Simulation summary

Formula & Symmetry & System & Method & Remark & Result & expt. \\
\hline
ordered CdS0.5Se0.5 & Cm & - & r2SCAN meta-GGA & - & a-axis length 15.71 Å; unit-cell edge length b 4.254 Å; lattice constant c 10.12 Å; theoretical density 5.134 g/cm³; mean nearest-neighbour distance 2.577 Å & - \\
Au-Cu-Cd-Pb compound AuCuCd2Pb2 & F222 & - & DFT (PBE) & - & a-axis length 5.367 Å; unit-cell edge length b 10.12 Å; lattice constant c 10.22 Å; theoretical density 10.76 g/cm³; mean nearest-neighbour distance 2.905 Å; distance from lead to the closest atom in its first coordination shell 3.040 Å & - \\
Ge2SiC & P-6m2 & P = 0.5 GPa & r²SCAN+D3(BJ) & - & a-axis length 3.653 Å; lattice constant c 7.266 Å; theoretical density 3.666 g/cm³; mean nearest-neighbour distance 2.109 Å; distance from germanium to the closest atom in its first coordination shell 2.109 Å; distance from Ge to its farthest first-shell neighbor 2.109 Å & - \\
Ta4Cr3Mn5 & P-6m2 & - & DFT (PBE) & - & a-axis length 4.837 Å; lattice constant c 7.979 Å & - \\
yttrium cadmium indium oxide (YCdInO4) & R3m & P = 7.5 GPa & r2SCAN meta-GGA & - & a-axis length 3.559 Å; lattice constant c 27.50 Å; theoretical density 6.279 g/cm³; mean nearest-neighbour distance 2.150 Å; average distance from the Y site to its 5 nearest neighbors 2.126 Å & - \\
ordered Mg0.5Zn0.5O & Cm & - & DFT (PBEsol) & - & a-axis length 11.77 Å; unit-cell edge length b 3.269 Å; lattice constant c 7.621 Å; theoretical density 4.261 g/cm³; mean nearest-neighbour distance 1.969 Å; lattice angle β of the conventional cell 103.9 ° & - \\
lead zirconium niobium oxide (Pb2ZrNbO6) & P4mm & ε_biax = +1.2% in the (001) plane & r2SCAN meta-GGA & - & a-axis length 5.871 Å; lattice constant c 4.175 Å; theoretical density 8.014 g/cm³; mean nearest-neighbour distance 2.097 Å; distance from lead to the closest atom in its first coordination shell 2.550 Å; distance from Pb to its farthest first-shell neighbor 2.550 Å & - \\
monoclinic zinc tungstate & - & -1% axial strain in the [010] direction & DFT (PBE) & - & a-axis length 4.752 Å; unit-cell edge length b 5.760 Å; lattice constant c 4.993 Å; theoretical density 7.612 g/cm³; mean nearest-neighbour distance 1.893 Å; distance from zinc to the closest atom in its first coordination shell 2.064 Å & ZnWO4 (P2/c): a = 4.698, b = 5.722, c = 4.928 Å (powder XRD, on the paper's own axes); unstrained ZnWO4 (P2/c): density 7.87 g/cm³ \\
tin silicide (SnSi11) & Cm & P = 2 GPa & r2SCAN meta-GGA & - & a-axis length 10.75 Å; unit-cell edge length b 3.862 Å; lattice constant c 12.95 Å; theoretical density 2.643 g/cm³; mean nearest-neighbour distance 2.339 Å; distance from tin to the closest atom in its first coordination shell 2.505 Å & - \\
YSc4N5 & R-3m & +1% uniaxial strain along [0001] & DFT (PBEsol) & - & a-axis length 3.213 Å; lattice constant c 39.81 Å; theoretical density 4.742 g/cm³; mean nearest-neighbour distance 2.271 Å; distance from yttrium to the closest atom in its first coordination shell 2.361 Å; distance from Y to its farthest first-shell neighbor 2.361 Å & - \\
lanthanum scandium aluminum oxide (La2ScAlO6) & P4/mmm & - & DFT (PBE) & - & a-axis length 3.973 Å; lattice constant c 7.812 Å; theoretical density 6.002 g/cm³; mean nearest-neighbour distance 2.091 Å; distance from aluminum to the closest atom in its first coordination shell 1.832 Å; distance from Al to its farthest first-shell neighbor 1.987 Å & - \\
copper zinc oxide (CuZnO2) & P-4m2 & ε_biax = +1% in the (001) plane & DFT-LDA & - & a-axis length 3.204 Å; lattice constant c 8.624 Å; theoretical density 6.037 g/cm³; mean nearest-neighbour distance 1.924 Å; distance from oxygen to the closest atom in its first coordination shell 1.900 Å; distance from O to its farthest first-shell neighbor 1.953 Å & - \\
Pt-Zn-Sn compound Pt3Zn3Sn2 & Pmm2 & -2% axial strain in the [100] direction & r2SCAN meta-GGA & - & a-axis length 4.711 Å; unit-cell edge length b 6.090 Å; lattice constant c 4.643 Å; theoretical density 12.70 g/cm³; mean nearest-neighbour distance 2.656 Å; distance from tin to the closest atom in its first coordination shell 2.677 Å & - \\
tantalum niobium oxide (TaNbO5) & Pmc2_1 & ε_biax = +2.4% in the (010) plane & DFT (PBEsol) & - & a-axis length 3.644 Å; lattice constant c 12.26 Å; theoretical density 4.622 g/cm³; mean nearest-neighbour distance 1.858 Å; distance from tantalum to the closest atom in its first coordination shell 1.814 Å; distance from Ta to its farthest first-shell neighbor 2.046 Å & - \\
ordered Hf0.25Zr0.25Ti0.5O2 & C222 & -3% axial strain in the [010] direction & r2SCAN meta-GGA & - & a-axis length 5.557 Å; unit-cell edge length b 9.811 Å; lattice constant c 5.557 Å; theoretical density 5.409 g/cm³; mean nearest-neighbour distance 1.976 Å; distance from hafnium to the closest atom in its first coordination shell 2.018 Å & - \\
indium gallium aluminum nitride (InGa3Al2N6) & Cm & ε_biax = +1% in the (001) plane & DFT (PBE) & - & a-axis length 12.09 Å; unit-cell edge length b 3.272 Å; lattice constant c 7.663 Å; theoretical density 5.245 g/cm³; mean nearest-neighbour distance 1.952 Å; distance from indium to the closest atom in its first coordination shell 2.110 Å & - \\
MgMn4S6 & R-3 & - & r2SCAN meta-GGA & - & a-axis length 6.133 Å; lattice constant c 17.82 Å; theoretical density 3.745 g/cm³; mean nearest-neighbour distance 2.449 Å & - \\
ordered Sn0.75Si0.25 & P3m1 & -0.75% axial strain in the [0001] direction & DFT (PBEsol) & - & a-axis length 4.415 Å; lattice constant c 7.249 Å; theoretical density 5.215 g/cm³; mean nearest-neighbour distance 2.655 Å; distance from silicon to the closest atom in its first coordination shell 2.598 Å; distance from Si to its farthest first-shell neighbor 2.664 Å & - \\
NaI & Fm-3m & - & r2SCAN meta-GGA & - & a-axis length 6.446 Å; theoretical density 3.717 g/cm³; mean nearest-neighbour distance 3.223 Å; distance from iodine to the closest atom in its first coordination shell 3.223 Å; distance from I to its farthest first-shell neighbor 3.223 Å & a = 6.473 Å, density 3.67 g/cm³ (nominal density) \\
strontium iron iridium oxide (Sr5Fe2IrO10) & I4/mmm & - & PBE+U & - & a-axis length 5.383 Å; lattice constant c 18.20 Å & - \\
titanium platinum palladium silicide (Ti2PtPdSi4) & Pm & - & r2SCAN meta-GGA & - & a-axis length 4.719 Å; unit-cell edge length b 3.766 Å; lattice constant c 6.634 Å; theoretical density 7.178 g/cm³; mean nearest-neighbour distance 2.435 Å; lattice angle β of the conventional cell 90.66 ° & - \\
Ag2H2OS & Pm & - & DFT (PBEsol) & doubtful & a-axis length 4.171 Å & - \\
tantalum titanium silicide (TaTiSi2) & Cmmm & ε_biax = -1% in the (001) plane & DFT (PBEsol) & - & a-axis length 3.503 Å; unit-cell edge length b 4.448 Å; lattice constant c 7.572 Å; theoretical density 8.022 g/cm³; mean nearest-neighbour distance 2.561 Å; distance from titanium to the closest atom in its first coordination shell 2.542 Å & - \\
MnV2O6 (manganese metavanadate) & C2/m & - & DFT (PBE) & - & a-axis length 10.06 Å; unit-cell edge length b 3.494 Å; lattice constant c 7.040 Å; theoretical density 3.417 g/cm³; mean nearest-neighbour distance 1.758 Å; lattice angle β of the conventional cell 96.92 ° & - \\